Within r²SCAN, Mg3CdO4 (space group C2/m) is found to have a mean atomic volume of 10.3 Å³/atom.
Zn3AgKSO3 (space group Cm) was studied in r²SCAN, where its mean atomic volume equals 16.2 Å³/atom.
Bi2LaO4Br (space group P4/mmm) (ε_[100] = +0.8%, uniaxial) was studied in WC, where its mean atomic volume equals 18.4 Å³/atom.
praseodymium chromite (space group R-3c) was studied in PET-OMat-S (machine-learned potential), where its mean atomic volume equals 12.1 Å³/atom. Experiment gives PrCrO3 (Pm-3m) a volume of 11.77 Å³/atom (diffraction).
Within HSE06, GaNi2Ag (space group P4/mmm) is found to have a mean atomic volume of 12.9 Å³/atom.
Mo3W2Nb (space group Amm2) was studied in r²SCAN, where its mean atomic volume equals 16.1 Å³/atom.
Ca3LiTlO4 (space group Cm) was studied in MACE-MPA-0 (machine-learned potential), where its mean atomic volume equals 17.2 Å³/atom.
Within PBEsol, MoSi2-type AlAu2 (space group I4/mmm) (biaxially strained by +1% in the (001) plane) is found to have a mean atomic volume of 16.3 Å³/atom.
Within PBEsol, CdLi2SiSe4 (space group I-4) (ε_[100] = -1.6%, uniaxial) is found to have a mean atomic volume of 23.7 Å³/atom.
Within PBEsol, Cd2SrP2 (space group P-3m1) is found to have a mean atomic volume of 23.2 Å³/atom.
Within PET-OMat-S (machine-learned potential), W3Si4 (space group I4/mmm) is found to have a mean atomic volume of 14.0 Å³/atom.
Within HSE06, Al2In3N3Sb2 (space group R3m) is found to have a mean atomic volume of 19.5 Å³/atom.
Within AM05, Zr2SeS (space group Imma) is found to have a mean atomic volume of 18.7 Å³/atom.
Ba2SiGeO6 (space group Fm-3m) was studied in PBEsol, where its mean atomic volume equals 11.3 Å³/atom.
Sn2HfSiO8 (space group I-4m2) was studied in LDA, where its mean atomic volume equals 11.7 Å³/atom.
Within PBEsol, Pb2SnSe3 (space group Pmmn) is found to have a mean atomic volume of 27.6 Å³/atom.
MoHfGe4 (space group C2/m) was studied in HSE06, where its mean atomic volume equals 16.3 Å³/atom.
2H β-gallium(II) selenide (biaxially strained by +1% in the (10-10) plane) was studied in HSE06+D3, where its mean atomic volume equals 25.5 Å³/atom. In experiments on unstrained GaSe (P63/mmc), the volume is 24.13 Å³/atom (diffraction).
HgPdYGe2 (space group I-4m2) was studied in HSE06, where its mean atomic volume equals 19.7 Å³/atom.
Ag2NiSnS4 (space group Fmm2) was studied in HSE06, where its mean atomic volume equals 22.9 Å³/atom.
GaAl3As3Sb (space group Cm) was studied in PET-OMat-S (machine-learned potential), where its mean atomic volume equals 25.1 Å³/atom.
Within r²SCAN, In3Ga2As4Sb (space group R3m) (+2% biaxial strain in the (0001) plane) is found to have a mean atomic volume of 28.3 Å³/atom.
Within HSE06+D3(BJ), PtPdS4Cl4 (space group P-1) is found to have a mean atomic volume of 20.0 Å³/atom.
Within BLYP, Sc2AlGaN4 (space group C2/m) (+2.4% biaxial strain in the (001) plane) is found to have a mean atomic volume of 11.0 Å³/atom.
Within rev-vdW-DF2, Sr2OIBr (space group Ima2) is found to have a mean atomic volume of 29.5 Å³/atom.
Within HSE06, Hf3S (space group R-3c) is found to have a mean atomic volume of 20.8 Å³/atom.
Within r²SCAN, MoFe3Si2 (space group P4/mmm) is found to have a mean atomic volume of 11.0 Å³/atom.
Ga4N3P (space group P3m1) was studied in LDA, where its mean atomic volume equals 13.1 Å³/atom.
In4ScLa (space group P6/mmm) was studied in PBEsol, where its mean atomic volume equals 24.7 Å³/atom.
Within PBE0, Ag2NaKC4N4 (space group P2/m) (at 6 GPa) is found to have a mean atomic volume of 15.4 Å³/atom.
Within PET-MAD-S 1.6 (machine-learned potential), Ru3Ti2Ta (space group P4/mmm) is found to have a mean atomic volume of 15.0 Å³/atom.
Mg2AsPS6 (space group R3) was studied in HSE06+D3(BJ), where its mean atomic volume equals 20.1 Å³/atom.